A neutral native Cd interstitial in InCdSc6 [P-6m2] (24-atom cell, from the pure elements) was studied in PBEsol, where its formation energy equals 1.91 eV.
Within PBE0@PBE, a sheet of CdCl2 [P-4m2] (1 layer) is found to have an ionization energy of 9.35 eV.
PtZrS2Se2 [Pm] was studied in PET-OMAD-S+D3(BJ) (machine-learned potential), where its lowest optical phonon at the zone centre (negative if imaginary) equals 91.31 cm⁻¹.
Within PBE, the Hf4N3 (100) surface [I4/mmm] (6.8 Å film) is found to have a density of states within about 0.2 eV of the Fermi level of 0.556 states/eV per atom.
Within PBE, ordered Hf0.6Zr0.4N [C2/m] is found to have a formation energy of -1.75 eV/atom.
Within r2SCAN, Hf5ZrCN5 [P1] is found to have a density of states within about 0.4 eV of the Fermi level of 0.286 states/eV per atom.
the CuAu-type BiLi (110) surface (7.1 Å film) was studied in LDA (remark: doubtful: it includes the strain energy of another functional's geometry), where its surface energy equals 0.62 J/m2.
Within HSEsol, a Sb atom occupying a Bi lattice site in bismuth tetratitanate [C2/m] (1 in 4) is found to have a calculated widest gap near the Fermi level of 3.474 eV and a calculated gap between filled and empty levels of 3.474 eV. In the lab, undoped Bi2Ti4O11 (monoclinic, C2/c) shows an optical gap of 3.24 eV (powder, UV-Vis diffuse reflectance).
Within PBEsol, the indium (111) surface [Im-3m] (5.5 Å film) (remark: doubtful) is found to have a density of states within about 0.2 eV of the Fermi level of 0.553 states/eV per atom.
Within MACE-MPA-0+D3(BJ) (machine-learned potential), Sn3ZrS8 [P2/m] is found to have a lowest optical phonon at the zone centre (negative if imaginary) of 34.86 cm⁻¹.
Within HSE06, a neutral P vacancy in Al3PAs2 [P3m1] (24-atom cell) (remark: doubtful) is found to have a net spin moment of the cell of 0.500 μB and a largest spin moment on one atom of 0.036 μB.
Within PBEsol, the CuIr2 (101) surface [I4/mcm] (5.3 Å film) is found to have a work function of 5.18 eV.
Within PBEsol, a neutral vanadium vacancy in a sheet of VWS4 (36-atom cell) is found to have a height between the outermost atoms of 3.064 Å, a mean outward shift of the defect site's first shell of neighbours of 0.020 Å and a largest shift of a host atom of 0.048 Å.
An Au atom occupying a Pt lattice site in PtNa2 [Cmcm] (under +1.5% of biaxial strain in the (10-10) plane, 1 in 8) was studied in RPBE (remark: doubtful: it includes the strain energy of another functional's geometry), where its substitution energy equals -0.90 eV.
Within PBEsol, the Ni3Pt (110) surface [P4/mmm] (3.7 Å film) is found to have a work function of 5.37 eV.
Within PET-OMat-S (machine-learned potential), RbCsGe2Cl6 [Pm] is found to have a formation energy of -1.52 eV/atom.
Within PBEsol, AlAg3 [I4/mmm] is found to have a density of states within about 0.2 eV of the Fermi level of 0.295 states/eV per atom and a mean Fermi velocity of 10.94 10⁵ m/s.
Within PBEsol, the (10-10) surface of WMoC2 [P-3m1] (5.1 Å film) (remark: doubtful: it includes the strain energy of another functional's geometry) is found to have a surface energy of 2.81 J/m2.
Hg substituting for In (site 1 of 2) in InGaAlN3 [P3m1] (1 in 6) was studied in SevenNet-0 (machine-learned potential), where its substitution energy equals 2.78 eV.
Within r2SCAN, a neutral K vacancy in K3CsIBr3 [Pm-3m] (32-atom cell) is found to have a mean outward shift of the defect site's first shell of neighbours of 0.182 Å and a largest shift of a host atom of 0.280 Å.
Within PBE+D3(BJ), a sheet of AgAlCl4 [C2/m] (3 layers) is found to have a calculated band gap of 2.96 eV.
A (111)-cut slab of tantalum (about 10 Å thick) was studied in r2SCAN, where its density of states within about 0.2 eV of the Fermi level equals 1.067 states/eV per atom.
Within PET-OMat-S (machine-learned potential), the rocksalt tin selenide (001) surface (12.0 Å film) is found to have a surface energy of 0.06 J/m2.
cubic cesium lead bromide was studied in PBEsol, where its volume equals 40.6 Å³/atom. When CsPbBr3 (Pm-3m) is measured, the volume is 40.45 Å³/atom (diffraction).